Simulation summary

compound  space group  case  theory  remark  result  observed
orthorhombic Ag₂HgSiS₄  Pmn2₁  -  PBE0-1/3  -  calculated maximum gap around the Fermi energy 3.036 eV; calculated HOMO-LUMO energy gap ΔE_HL 3.036 eV  -
6H-Ba₄Ta₂O₉  P6₃/m  -  HSE06 hybrid DFT  -  calculated maximum gap around the Fermi energy 5.589 eV; calculated HOMO-LUMO energy gap ΔE_HL 5.589 eV  -
6H-ZnS  P6₃mc  -  PBEsol+D3(BJ)  -  calculated maximum gap around the Fermi energy 2.343 eV; calculated HOMO-LUMO energy gap ΔE_HL 2.343 eV  band gap 3.84 eV (6H)
wurtzite-stannite Cu2CdGeS4  Pmn21  Ga substituting for Cd, 1 in 4  MS0  -  calculated maximum gap around the Fermi energy 0.410 eV; calculated HOMO-LUMO energy gap ΔE_HL 0.000 eV  undoped Cu2CdGeS4 (orthorhombic, Pmn21): band gap 2.05 eV
orthorhombic BeGePAs  I2₁2₁2₁  point defect V(P)⁰, 64-atom host supercell  HSE06 hybrid DFT  doubtful  calculated maximum gap around the Fermi energy 0.451 eV  -
CaSnO3  #148  rhenium-for-tin substitution, 1 in 8  HSE06 hybrid DFT  doubtful  calculated maximum gap around the Fermi energy 2.474 eV  undoped CaSnO3 (R-3): band gap 4.4 eV (powder, optical absorption)
orthorhombic Ag₃PS₄  Pmn2₁  -  HSE06 hybrid DFT  -  calculated maximum gap around the Fermi energy 2.289 eV; calculated HOMO-LUMO energy gap ΔE_HL 2.289 eV  optical gap 2.43 eV (at room temperature, by diffuse reflectance)
Bi2CuO4  P4/ncc  -  HSE06 hybrid DFT  not the ground state  calculated maximum gap around the Fermi energy 2.503 eV; calculated HOMO-LUMO energy gap ΔE_HL 2.503 eV; largest local spin magnetic moment μ_spin 0.710 Bohr magnetons  band gap 1.7 eV, ordered moment 0.85 μB (for Cu, by neutron diffraction)